Ag (silver)
functional: PBEsol
C44: 53.14 GPa
m.p.: 1197 K
Poisson's ratio (Voigt–Reuss–Hill average): 0.366
v_L (polycrystal): 3.913 km/s
aggregate shear-wave velocity V_S: 1.799 km/s
Debye temperature Θ_D from the average sound velocity: 236.3 K
experimental value: C44 = 45.4 GPa (cubic, 298 K), melting point = 960 °C (99.99% pure), Poisson's ratio = 0.38 (bulk), longitudinal speed of sound = 3.65 km/s (polycrystal, 295 K), transverse speed of sound = 1.61 km/s (polycrystal, 295 K), Debye temperature = 215 K (fcc, 298 K)

HfZr2TiO8 [P-42m], at 5 GPa
functional: PBE
theoretical lowest direct bandgap: 3.484 eV